Simulation summary

Q: What does DFT-PBEsol give for Sr2Pt4In3 (space group Cmce) (metal: Sr)?
A: The reduction limit against Sr is 0.58 V, the capacity for Sr of the first step of reduction is 31 mAh/g, the oxidation limit against Sr is 0.70 V and the capacity for Sr of the first step of oxidation is 19 mAh/g.

Q: What does r²SCAN+rVV10 give for a neutral vacant Ag site in AgIn2AsSe2 (space group I-4m2)?
A: The change of the net moment by a vacancy is 0.00 μB.

Task: estimate the r²SCAN+rVV10 result for a neutral vacant Al site in KAlSb4 (space group Pnma).
Answer: change of the net moment by a vacancy 1 μB

Q: What does r²SCAN+rVV10 give for cubic mercuric telluride (space group F-43m) (without spin polarization)?
A: The formation energy is -0.17 eV/atom.
Experimentally, HgTe (F-43m) has a formation enthalpy of -7.6 kcal/mol (298 K).

Task: estimate the DFT-PBEsol result for α-germanium monotelluride (compare: structure).
Answer: volume in PBEsol 26.19 Å³ per atom and formation energy in PBEsol -0.097 eV per atom
Experiment gives GeTe (R3m) a formation enthalpy of -7.8 kcal/mol (298 K). Experiment gives GeTe (Fm-3m) a volume of 27.27 Å³/atom (diffraction).

Q: What does DFT-PBEsol give for GaTi15O32 (space group P-4m2)?
A: The shear modulus is 55 GPa and the Young's modulus is 150 GPa.

Task: estimate the DFT-r2SCAN result for Sc2Zr3N4 (space group C2/m).
Answer: density 5.87 g/cm³, energy above competing phases 58 meV/atom, cohesive energy 6.75 eV/atom and states at Fermi level 0.31 per eV per atom

Task: estimate the DFT-r2SCAN result for Fe2Co3Si (space group Cmmm).
Answer: energy of the cheapest swap of two unlike atoms -0.18 eV

Task: estimate the DFT-r2SCAN result for LiGe3P3 (space group Pmc21).
Answer: density 3.64 g/cm³, energy above competing phases 3 meV/atom and cohesive energy 3.55 eV/atom

Task: estimate the DFT-PBEsol result for a (101)-oriented surface of ScO (scandium monoxide) (space group Pmmn).
Answer: surface energy 0.88 J/m2

Task: estimate the r²SCAN with independent particles and HSE06's gap, at 589 nm result for BaAg2GeS4 (space group I-42m) (gap: HSE06, wavelength: 589, thickness: 500).
Answer: refractive index at 589 nm, if that lies below the direct gap 2.54 and birefringence at 589 nm, if that lies below the direct gap 0.205

Task: estimate the DFT-r2SCAN result for V3Fe4Ga (space group R-3m).
Answer: volume 12.6 Å³/atom

Q: What does DFT-r2SCAN give for a neutral vacant Si site in CaZnSi3O8 (space group P-1)?
A: The change of the net moment by a vacancy is 2 μB.

Task: estimate the DFT-HSE06 result for SrCo4O8 (space group R-3m) (remark: the magnetic order is undecided).
Answer: net magnetic moment 0.15 μB/atom

Task: estimate the DFT-r2SCAN result for a Zr2V3Si4(011) slab (space group Pnma).
Answer: work function 3.99 eV

Task: estimate the DFT-r2SCAN result for Sr11Mg2Si10 (space group C2/m).
Answer: formation energy -0.51 eV/atom

Q: What does an estimate of Ce³⁺'s light (r²SCAN+U ΔSCF and a learned potential's force constants, scaled to measurement) give for Ba9Y2Si6O24 (space group R-3)?
A: The estimated energy of Ce³⁺'s 5d-4f emission is 3.01 eV.

Q: What does r²SCAN+rVV10 give for Sc2Te (space group Pnma)?
A: The bulk modulus is 75 GPa.

Task: estimate the DFT-HSE06 result for CoTeO4 (space group P21/c).
Answer: net magnetic moment 0.00 μB/atom

Q: What does r²SCAN+rVV10 give for Ag2CdSnTe4 (space group I-4)?
A: The density is 5.96 g/cm³, the energy above competing phases is 21 meV/atom and the cohesive energy is 2.87 eV/atom.

Q: What does the study of a defect (r²SCAN+rVV10, against HSE06's band edges) give for a H interstitial defect in Sr3Ga2N4 (space group Pnna)?
A: The defect's formation energy in mid-gap, under the growth that favours it is 0.31 eV.

Task: estimate the DFT-r2SCAN result for MgB (space group R-3m) (rich: Mg).
Answer: surface energy of the lowest termination of the easiest face at the Mg-rich limit 0.74 J/m² and work function of the lowest termination of the easiest face at the Mg-rich limit 3.95 eV

Q: What does DFT-r2SCAN give for ZrPdAs (space group Pmmn)?
A: The bulk modulus is 156 GPa.

Task: estimate the DFT-PBEsol result for a RhZn8Si7Sb16(001) slab (space group I-4).
Answer: surface energy 0.57 J/m2